Crystal & Space group & Case & Method & Remark & Result & measured \\
\hline
tetragonal AuNiSn & P4/nmm & same cell size and shape as CuNiSn & DFT (PBEsol) & - & computed energy gap 0.0 eV & - \\
orthorhombic InGaAsSb & I2$_1$2$_1$2$_1$ & - & r2SCAN meta-GGA & - & lowest zone-center optical phonon frequency (negative if imaginary) 53.80 cm⁻¹; lattice thermal conductivity at room temperature, averaged over x, y and z 12.07 W/mK; average lattice thermal conductivity of the isotopically pure crystal at room temperature 12.15 W/mK & - \\
trigonal Cd$_5$ZnS$_5$Se & P3m1 & - & DFT (PBEsol) & doubtful & static ε$_r$ 10 & - \\
cubic ErPtP & F$\bar{4}$3m & - & HSE06 hybrid DFT & - & net magnetic moment μ 1.0 Bohr magnetons per atom & - \\
cubic B$_4$SbAs$_3$ & P$\bar{4}$3m & - & r2SCAN meta-GGA & - & lattice thermal conductivity at room temperature, averaged over x, y and z 330.4 W/mK; average lattice thermal conductivity of the isotopically pure crystal at room temperature 395.5 W/mK & - \\
orthorhombic La$_2$Co$_2$NiPtAs$_4$ & C222 & - & PBEsol+SOC & - & DOS near E$_F$ (about ±0.4 eV) 0.756 states/eV per atom; highest spin moment of any atom 0.855 μB; largest magnitude of the atomic orbital moment μ$_L$ 0.058 μB & - \\
HfZrNbN3 & P-6m2 & - & DFT (PBEsol) & - & E$_{form}$ -1.7 eV atom⁻¹ & - \\
tetragonal Li$_2$BaAsP & I4mm & - & MS-PBEl & - & mean atomic volume 21 Å³/atom & - \\
tetragonal Mg$_2$Zr$_2$Zn & I4/mmm & - & r2SCAN meta-GGA & - & lowest zone-center optical phonon frequency (negative if imaginary) 89.37 cm⁻¹ & - \\
Ag10InSn & C2/m & - & HSE06 hybrid DFT & - & mean atomic volume 18 Å³/atom & - \\
cubic CrFeCoSn & F$\bar{4}$3m & - & HSE06 hybrid DFT & - & mean atomic volume 15 Å³/atom & - \\
hexagonal TaAuCo & P6$_3$/mmc & - & r2SCAN meta-GGA & - & bulk elastic modulus 228 GPa & - \\
BaBiO3 & R3 & - & vdW-DF3-opt1 & - & mean atomic volume 18 Å³/atom & BaBiO3 (C2/m): volume = 16.51 Å³/atom (diffraction) \\
hexagonal Y$_2$CSe & P6$_3$/mmc & - & HSE06 hybrid DFT & without LO-TO splitting & highest Γ-point phonon frequency 544 cm⁻¹ & - \\
monoclinic BaAl$_2$O$_4$ & C2 & - & DFT (PBEsol) & - & E$_{form}$ -3.1 eV atom⁻¹ & BaAl2O4 (P63): formation enthalpy = -557.88 kcal/mol (298 K) \\
hexagonal Ta$_4$W$_3$ & P6/mmm & - & r2SCAN meta-GGA & - & theoretical density 17.12 g/cc; mean NN distance 2.717 Å; lattice parameter a 5.211 Å; cell length c 5.260 Å; average W-site bond length (4 nearest neighbors) 2.606 Å & - \\